DFT results

At the DFT-LDA level, gamma-copper(I) bromide shows an elastic stiffness constant C33 of 74.5 GPa, an elastic stiffness constant C44 of 21.2 GPa and an elastic stiffness constant C66 of 21.2 GPa. Measurements on it find a C44 of 14.7 GPa. According to GGA-PBEsol, cubic cerium hexaboride (CeB6) (space group Pm-3m) has an elastic stiffness constant C33 of 503 GPa, an elastic stiffness constant C44 of 73.3 GPa and an elastic stiffness constant C66 of 73.3 GPa. In the lab, it shows a C44 of 81 GPa (experiment of Lüthi et al. 1984). At the r²SCAN level, 2H-tin disulfide (space group P-3m1) shows an elastic stiffness constant C33 of 12.5 GPa, an elastic stiffness constant C44 of 4.6 GPa and an elastic stiffness constant C66 of 46.8 GPa. Experiment gives SnS2 (P-3m1) a C33 of 39 GPa (2H (also labelled 1T), trigonal berndtite, single crystal, 295 K, rho*v_L^2 from time-domain Brillouin scattering velocity). According to rVV10, Tl2Cd2(SO4)3 (space group P213) has an elastic stiffness constant C33 of 66.4 GPa, an elastic stiffness constant C44 of 19.1 GPa and an elastic stiffness constant C66 of 19.1 GPa. As measured, it has a C44 of 19.5 GPa (I (cubic), single crystal, Brillouin scattering). At the BEEF-vdW level, copper (Cu) shows an elastic stiffness constant C33 of 153 GPa, an elastic stiffness constant C44 of 70.2 GPa and an elastic stiffness constant C66 of 70.2 GPa. Experiment gives it a C44 of 75.7 GPa (single crystal, 298 K) and a C66 of 75.2 GPa (single crystal). At the r²SCAN level, aluminum (Al) shows an elastic stiffness constant C33 of 144 GPa, an elastic stiffness constant C44 of 47.4 GPa and an elastic stiffness constant C66 of 47.4 GPa. Experiment gives Al (Fm-3m) a C44 of 28.5 GPa (cubic, single crystal, 298 K). At the r²SCANh level, rhombohedral bismuth telluride (space group R-3m) shows an elastic stiffness constant C33 of 17.6 GPa, an elastic stiffness constant C44 of 7.9 GPa and an elastic stiffness constant C66 of 23.6 GPa. Experiment gives it a C33 of 47.7 GPa (280 K, ultrasound), a C44 of 27.38 GPa (single crystal, 300 K, sound velocity) and a C66 of 23.35 GPa (single crystal, 300 K, sound velocity). According to rVV10, alpha-aluminum oxyhydroxide has an elastic stiffness constant C33 of 250 GPa, an elastic stiffness constant C44 of 89.8 GPa and an elastic stiffness constant C66 of 116 GPa.